First-principles data

OFR2 run on K2FeRuO6 (space group R3m), -1.5% uniaxial strain along [0001] finished: calculated band gap = 0.00 eV
DFT-HSE06 run on Mn2FeCoN4 (space group I-4) finished: calculated band gap = 0.00 eV
DFT-r2SCAN run on Rh, under biaxial strain of +2% in the (110) plane finished: calculated band gap = 0.00 eV [experiment: unstrained Rh (Fm-3m): band gap 0 eV (a metal, no gap)]
GFN1-xTB (tight binding) run on CdCl₈Cu₄Hg (space group #38) finished: calculated band gap = 2.28 eV
HSE06+D3(BJ) run on C₆H₆BrN (space group #11) finished: calculated band gap = 4.84 eV
GW (G0W0 from HSE06) run on HgPbSe₂ (space group #122), lattice fixed to that of CdHgSe₂ finished: calculated band gap = 1.49 eV
BEEF-vdW run on LaPd (space group #62), lattice fixed to that of PuPd finished: calculated band gap = 0.00 eV
DFT-PBEsol run on Al₆GaN₈Sc (space group #156), ε_[0001] = +2.4%, uniaxial finished: calculated band gap = 2.50 eV